ZnWO4 (P2/c): theory against experiment

Thermal expansion at 300 K. In the lab it is 8 10⁻⁶/K (powder, along a, 300 K, synchrotron and neutron diffraction). Calculations give 7.6 10⁻⁶/K with a learned potential, quasi-harmonic to first order, on a structure that the potential relaxed and DFT didn't and 8.7 10⁻⁶/K with r2SCAN.

Bulk modulus. Experiment gives 145 GPa (wolframite) and 153 GPa (ultrasonic velocities). Calculations give 147 GPa with HSE06, 146 GPa with PBE+D3, 129 GPa with PBE, 152 GPa with optB86b-vdW, 145 GPa with LAK, Reuss's bound, as under hydrostatic pressure, 129 GPa with B3LYP, 150 GPa with PBE0, 178 GPa with LDA, 157 GPa with PBEsol, 116 GPa with vdW-DF2, Reuss's bound, as under hydrostatic pressure, 145.5 GPa with rVV10, 141 GPa with HSE06, Reuss's bound, as under hydrostatic pressure, 165 GPa with HSE06+D3 and 152 GPa with vdW-DF3-opt2.

Volume. Measurements give 11.07 Å³/atom (293 K, diffraction) and 11.03 Å³/atom (diffraction). Calculations give 11 Å³/atom with WC, 10.93 Å³/atom with PET-MAD-S 1.6 (machine-learned potential), 11.44 Å³/atom with PBE, 11.36 Å³/atom with MACE-MPA-0+D3(BJ) (machine-learned potential), 10.97 Å³/atom with PBEsol, 11.05 Å³/atom with HSE06, 10.87 Å³/atom with SCAN, 10.96 Å³/atom with r2SCAN, 10.57 Å³/atom with LDA, 11.07 Å³/atom with revTPSS, 11.33 Å³/atom with PET-OMat-S+D3(BJ) (machine-learned potential), 10.96 Å³/atom with r2SCAN+U, 11.53 Å³/atom with BEEF-vdW and 11.03 Å³/atom with PBE0.